First-principles data

La6As2SbBiP2 (C2/m) was studied in r2SCAN, where its volume equals 31 Å³ per atom.
ZrNiSi (P63mc) was studied in SevenNet-l3i5 (machine-learned potential) (remark: doubtful: it relaxed to a cell whose proportions differ from the given one's by over 8%), where its volume equals 16 Å³ per atom.
MoRu3 (P63/mmc) was studied in PBEsol, where its volume equals 14 Å³ per atom.
Within PBEsol, LaPrLi2In10 (I4/mmm) is found to have a volume of 24 Å³ per atom.
Within r2SCAN, W2B3 (Imm2) is found to have a volume of 10 Å³ per atom.
Within PET-MAD-S 1.6 (machine-learned potential), Cu2GaBSe3S (Pm) is found to have a volume of 19 Å³ per atom.
Ag2Se (Pnma) was studied in r2SCAN, where its volume equals 20 Å³ per atom. Experiment gives Ag2Se (P212121) a volume of 19.80 Å³/atom (diffraction).
Within r2SCAN, RbKCuAuCl2Br4 (I-4m2) is found to have a volume of 30 Å³ per atom.
YCo2Ge2 (P4/nmm) was studied in PBEsol, where its volume equals 15 Å³ per atom.
Within PBEsol, Fe4Pt5 (I4/mmm) is found to have a volume of 14 Å³ per atom.
Within PBEsol, ZrTi3V6Ir2 (R3m) is found to have a volume of 15 Å³ per atom.
Nb2CoIrPb2 (P-4m2) was studied in MS2, where its volume equals 19 Å³ per atom.
Within HSE06, Rb2TeBrCl3I2 (Cm) is found to have a volume of 39 Å³ per atom.
Within HSE06, Ba2SnGeO6 (P21) is found to have a volume of 18 Å³ per atom.
antiperovskite Fe3PtN was studied in r2SCAN, where its volume equals 11 Å³ per atom.
La2Ni2Zn (C2/m) was studied in HSE12, where its volume equals 21 Å³ per atom.
Within EAM (force field), CoCu2 (Fm-3m) is found to have a volume of 14 Å³ per atom.
Within SCAN, GaAl3SbPAs2 (Amm2) (remark: doubtful: the cell isn't fully relaxed) is found to have a volume of 24 Å³ per atom.
Sc3Zn2Ga (P4/mmm) was studied in r2SCAN, where its volume equals 19 Å³ per atom.
Within r2SCAN+D3(BJ), 1T''-VTe2 (remark: doubtful) is found to have a volume of 26 Å³ per atom.
Within HSE06, Ag2GeO3 (Cmc21) (remark: doubtful: it relaxed to a cell whose proportions differ from the given one's by over 8%) is found to have a volume of 15 Å³ per atom.
AuCu (Pm-3m) was studied in PBEsol, where its volume equals 14 Å³ per atom. When AuCu (P4/mmm) is measured, the volume is 14.39 Å³/atom (diffraction).
Within PBEsol, BaO3 (Aea2) is found to have a volume of 16 Å³ per atom.
Fe2Cu4Al5In3 (C2) was studied in PBEsol, where its volume equals 15 Å³ per atom.